First-principles data

r2SCAN run on δ-Pd₂Al₃ (space group P3̄m1) finished: square root of the Fermi-surface average of v_F² = 9.82 10⁵ m/s, a-axis plasma frequency = 6.29 eV, ħω_p,b = 6.29 eV, ωp,c = 5.01 eV
r2SCAN run on GaNb4Se8 (space group F-43m) finished: volume per atom = 22 Å3/atom [observed: volume = 21.76 Å³/atom (diffraction)]
r2SCAN run on SrCa₃Sn₄O₁₂ (space group Pm) finished: theoretical density = 5.76 g/cc, energy above the convex hull of competing phases = 8 meV/atom, E_coh per atom = 5.25 eV/atom
BSE on r²SCAN run on CaH₂P₂O₇ (calcium acid pyrophosphate) (space group C2/c) finished: phosphorus K-edge XANES linear dichroic signal = 0.53 Mb, BSE core-exciton binding energy of the first P K-edge peak = 1.7 eV
r²SCAN+U run on Ag4Mn3O8 (space group R32) finished: theoretical density = 6.81 g/cc, energy above the convex hull of competing phases = -31 meV/atom
r2SCAN run on Nb₂NiSi₂ (space group P4/mbm), (201) surface plane, non-spin-polarized finished: vacuum work function = 4.5 eV
HSE06 run on Ca₃GaAs₃ (space group Pnma) finished: calculated Eg (direct) = 1.03 eV
r2SCAN run on Cu2SiSe2S (space group Cmc21), (100) surface finished: E_vac − E_VBM = 5.1 eV